Simulation summary

A (001)-oriented surface of WRh2O6 (P42/mnm) (film 4.5 angstroms in thickness) was studied in DFT (r2SCAN), where its avg. NN distance r_NN equals 1.900 Å, its distance between the top and bottom atomic planes of the slab equals 2.857 Å and its separation of the closest pair of atoms equals 1.889 Å.
Within DFT (r2SCAN), lead replacing gallium (Pb_Ga) (site 4 of 4) in Ga6AsSb5 (R3) (on 1 of 12 sublattice sites) is found to have an a of 7.489 Å, a cell parameter along the c axis of 21.22 Å, an average distance from the impurity site to the 4 nearest atoms of 2.929 Å and a ΔV_atom/V_atom of 3.251 %.
Within DFT (r2SCAN), InCu2IrSc4 (R-3m) is found to have a formation energy of -0.59 eV atom⁻¹.
A (101)-oriented surface of ordered Ta0.2Nb0.8Ru (P4/m) (film 11.2 angstroms in thickness) was studied in PET-OMAD-S (machine-learned potential), where its surface energy per unit area equals 2.51 J/m2.
A free-standing 2D crystal of GaSF (P3m1) (1 ML) was studied in TASK (remark: doubtful), where its E_vac − E_VBM equals 7.53 eV.
Within hybrid DFT (HSE06), Sb substituting for Nb in a sheet of HfNb2Se6 (1 in 6) is found to have an average DOS within approximately ±0.4 eV of the Fermi level of 0.292 states/eV per atom.
Within hybrid DFT (HSE06), niobium replacing hafnium (Nb_Hf) (10-fold site) in In4Hf3 (P4/mbm) (on 1 of 12 sublattice sites) is found to have an average DOS within approximately ±0.4 eV of the Fermi level of 0.558 states/eV per atom.
Ca2CdAs2 (Cmc21) was studied in HSEsol, where its calculated direct gap E_g,dir equals 1.511 eV. Measurements on Ca2CdAs2 (Cmc21) find a band gap of 1.0 eV (UV/vis absorption).
A (001)-oriented surface of gamma-TaNO (film 6.4 angstroms in thickness) was studied in PBE0@PBE, where its E_vac − E_VBM equals 7.19 eV.
Ga2Zn3La2 (C2/m) was studied in BEEF-vdW (remark: doubtful: it includes the strain energy of another functional's geometry), where its formation energy equals -0.46 eV atom⁻¹.
Within PBEsol+SOC, arsenic replacing phosphorus (As_P) in olivine CoPO4 (x_As = 25%) (remark: not the ground state) is found to have a total magnetic moment per cell of 15.9 μ_B, a largest local magnetic moment (spin contribution) of 2.920 μ_B and a max. abs. orbital moment on a single atom of 0.160 μ_B.
Within r²SCAN+rVV10, Sn3AuNi (P21/c) is found to have a calculated energy band gap of 0.00 eV.